{"formula": "triclinic MoSn16Ge15Si31As", "sg": "P1, No. 1", "xc": "r2SCAN", "largest atomic moment [μB]": 1.83, "lead of parallel spins over the best other order [meV per magnetic atom]": -2}
{"formula": "cubic Ba2CoUO6", "sg": "Fm-3m, No. 225", "xc": "r2SCAN+U", "largest atomic moment [μB]": 2.61, "magnetisation [T]": 0.00, "lead of parallel spins over the best other order [meV per magnetic atom]": -1}
{"formula": "monoclinic GdY2Sc3O6(O2)3", "sg": "Cm, No. 8", "xc": "r2SCAN", "remark": "the magnetic order is undecided", "largest atomic moment [μB]": 6.83, "magnetisation [T]": 0.38, "lead of parallel spins over the best other order [meV per magnetic atom]": 0.0}
{"formula": "tetragonal RuNbO4", "sg": "P-42_1m, No. 113", "xc": "r2SCAN", "largest atomic moment [μB]": 0.42, "magnetisation [T]": 0.00, "lead of parallel spins over the best other order [meV per magnetic atom]": -4.6}
{"formula": "rhombohedral RbSc10O3", "sg": "R3m, No. 160", "xc": "r2SCAN", "remark": "the magnetic order is undecided", "largest atomic moment [μB]": 0.47, "magnetisation [T]": 0.12, "size of the spin polarisation at Fermi level [%]": 18, "lead of parallel spins over the best other order [meV per magnetic atom]": -3}
{"formula": "CsCl-type VMn", "xc": "r2SCAN", "largest atomic moment [μB]": 2.62, "magnetisation [T]": 0.09, "size of the spin polarisation at Fermi level [%]": 6}
{"formula": "rhombohedral Ag4CrSn3Te8", "sg": "R-3m, No. 166", "xc": "r2SCAN", "remark": "the magnetic order is undecided", "largest atomic moment [μB]": 3.54, "size of the spin polarisation at Fermi level [%]": 23, "lead of parallel spins over the best other order [meV per magnetic atom]": 4}
{"formula": "trigonal Cu2NiGe", "sg": "P-3m1, No. 164", "xc": "r2SCAN", "remark": "the magnetic order is undecided", "largest atomic moment [μB]": 0.30, "magnetisation [T]": 0.07, "size of the spin polarisation at Fermi level [%]": 12, "lead of parallel spins over the best other order [meV per magnetic atom]": 0.0}
{"formula": "hexagonal FeWN2", "sg": "P6_3mc, No. 186", "xc": "r2SCAN", "largest atomic moment [μB]": 3.43, "magnetisation [T]": 0.00, "size of the spin polarisation at Fermi level [%]": 0.00, "lead of parallel spins over the best other order [meV per magnetic atom]": -4}
{"formula": "monoclinic Cr5Se8", "sg": "C2/m, No. 12", "xc": "r2SCAN", "remark": "the magnetic order is undecided", "largest atomic moment [μB]": 3.07, "magnetisation [T]": 0.62, "size of the spin polarisation at Fermi level [%]": 91, "lead of parallel spins over the best other order [meV per magnetic atom]": 0.0}
{"formula": "ZnFe2O4", "sg": "R-3", "experiment": "ZnFe2O4 (Fd-3m): ordered moment 3 μB (single crystal, for Fe, 6 K, single-crystal neutron diffraction); ZnFe2O4 (spinel, Fd-3m): saturation magnetisation 0.088 T (film, nanostructure, sputtered, annealed 500 C in air, nanocrystalline, residual cation disorder, field in plane)", "xc": "r2SCAN+U", "largest atomic moment [μB]": 3.73, "magnetisation [T]": 0.00, "lead of parallel spins over the best other order [meV per magnetic atom]": -265}
{"formula": "FeHfO3", "sg": "Pnma", "xc": "r2SCAN+U", "largest atomic moment [μB]": 3.37, "magnetisation [T]": 0.00, "lead of parallel spins over the best other order [meV per magnetic atom]": -43}
{"formula": "monoclinic GeV2O6", "sg": "C2/m, No. 12", "xc": "r2SCAN+U", "largest atomic moment [μB]": 0.77, "magnetisation [T]": 0.00, "lead of parallel spins over the best other order [meV per magnetic atom]": -0.8}
{"formula": "tetragonal Eu2BiO", "sg": "I4/mcm, No. 140", "xc": "r2SCAN+rVV10", "largest atomic moment [μB]": 6.56, "magnetisation [T]": 1.55, "size of the spin polarisation at Fermi level [%]": 93, "lead of parallel spins over the best other order [meV per magnetic atom]": 12}
{"formula": "monoclinic Rh3Bi2", "sg": "C2/m, No. 12", "xc": "r2SCAN+rVV10", "remark": "the magnetic order is undecided", "largest atomic moment [μB]": 0.53, "magnetisation [T]": 0.00, "size of the spin polarisation at Fermi level [%]": 0.00}
{"formula": "TaFeSn", "sg": "F-43m", "xc": "r2SCAN", "largest atomic moment [μB]": 1.60, "magnetisation [T]": 0.22, "size of the spin polarisation at Fermi level [%]": 100, "lead of parallel spins over the best other order [meV per magnetic atom]": 19}